tantalum nitride (TaN) (space group P6_3/mmc, No. 194) / optB86b-vdW / volume 10.8 Å³/atom [expt.: volume 9.89 Å³/atom (diffraction)]
manganese gallium aluminum oxide (Mn4GaAlO7) (space group P6_3/mmc, No. 194) / PBE+U / volume 12.4 Å³/atom
Ti-Ta-Ru compound TiTaRu2 (space group P4/mmm, No. 123) / PBE / volume 15.2 Å³/atom
lithium palladium antimonide (Li2PdSb) (space group F-43m, No. 216) / PBE / volume 16.6 Å³/atom